Compound, Space group, Case, experimental value, Method, Remark, Result
barium gallate (BaGa₂O₄), "Fd-3m, no. 227", -, -, LDA, -, theoretical band gap E_g 1.33 eV
aluminum (Al), "P4₁32, no. 213", "(001) facet, 8.7-Å-thick slab", "bulk Al (Fm-3m): band gap 0 eV (a metal, no gap)", PBEsol, -, theoretical band gap E_g 0.00 eV
(001) Co₂Pt₂Ni₃ surface, "I4/mmm, no. 139", 12.2-Å-thick slab, -, PBEsol, -, DOS near E_F (about ±0.2 eV) 1.297 states/eV per atom; spin polarization near E_F -50.66 %; highest spin moment of any atom 1.799 μB
HgZnSTe, "Cm, no. 8", -, -, mBJ, -, theoretical band gap E_g 0.93 eV
Ca₆MoWO₁₂, "R-3, no. 148", -, -, HSE06, -, formation energy -2.83 eV/atom
U2Ru2Sn, P4/mbm, "(100) surface, 11.2 Å film", -, r2SCAN, -, DOS near E_F (about ±0.2 eV) 1.765 states/eV per atom
Ba2PtSi, R3m, "(11-20) surface, 8.6 Å film", -, r2SCAN, -, avg. NN distance r_NN 2.787 angstrom; vertical distance between the film's topmost and bottommost nuclei 6.872 angstrom; shortest interatomic distance 2.381 angstrom
Ba₂SrFe₃O₉, "P-3m1, no. 164", -, -, PBEsol+DMFT, -, largest long-lived d-shell local moment in the paramagnetic state 3.823 μB; largest instantaneous d-electron local moment 3.977 μB
PtSi2, Pnnm, "(110) surface, 12.3 Å film", -, HSE06, -, theoretical band gap E_g 0.00 eV
Sr4Pb4S4TeSe3, R3m, -, -, MACE-MPA-0 (machine-learned potential), -, B_0 41 GPa
Ba₂MgBi₂, "Ibam, no. 72", -, -, HSE06, -, formation energy -0.99 eV/atom
CdZn₄O₅, "I4/mmm, no. 139", -, -, HSE06, -, theoretical band gap E_g 1.42 eV
SrRhNiSb2, P4/nmm, "(100) surface, 4.5 Å film", -, PBEsol+DMFT, -, largest long-lived d-shell local moment in the paramagnetic state 0.109 μB; largest instantaneous d-electron local moment 1.113 μB; mass enhancement m*/m 1.200
La4Ga2Al, R-3m, "(10-11) surface, 4.4 Å film", -, HSE06, -, workfunction 2.33 eV
VMo3, Immm, -, -, HSE12s, -, theoretical band gap E_g 0.00 eV
(100) Au₅Zn₂Ga₂ surface, "C2/m, no. 12", 13.8-Å-thick slab, -, HSE06, -, theoretical band gap E_g 0.00 eV
(11-20) CsYCdBr₆ surface, "P312, no. 149", 14.3-Å-thick slab, -, SOGGA, -, CBM depth below vacuum 3.70 eV
palmierite-type strontium orthovanadate, -, "Ti_Sr defect (10-fold site), on 1 of 6 sublattice sites", "undoped Sr3V2O8 (R-3m): band gap 3.75 eV (powder, UV-vis diffuse reflectance)", DD-r2SCANH, doubtful, theoretical widest band gap in the vicinity of the Fermi level 3.559 eV
(100) Rb₂TiCl₄Br₂ surface, "I4/mmm, no. 139", 7.1-Å-thick slab, -, PBEsol, -, surface energy σ 0.08 J m⁻²
(010) LiC₂HO₂ surface, "P-1, no. 2", 9.4-Å-thick slab, -, HISS, -, E_vac − E_VBM 7.77 eV
Rb₂ZrClBr₅, "I4mm, no. 107", "S_Cl defect, on 1 of 4 sublattice sites", -, LDA, -, net magnetic moment of the simulation cell (spin only) 1 μB; highest spin moment of any atom 0.703 μB
Li₂Cu₂TeO₆, "C2/m, no. 12", -, -, HSE06, -, theoretical widest band gap in the vicinity of the Fermi level 3.877 eV; theoretical energy gap between occupied and unoccupied states 3.877 eV; highest spin moment of any atom 0.738 μB
CaYAgIn, "F-43m, no. 216", "Si_In defect, on 1 of 8 sublattice sites", -, HSE06, -, DOS near E_F (about ±0.4 eV) 0.385 states/eV per atom
Hf₃Ti₂C₅, "C2/m, no. 12", -, -, optB88-vdW, -, DOS near E_F (about ±0.4 eV) 0.153 states/eV per atom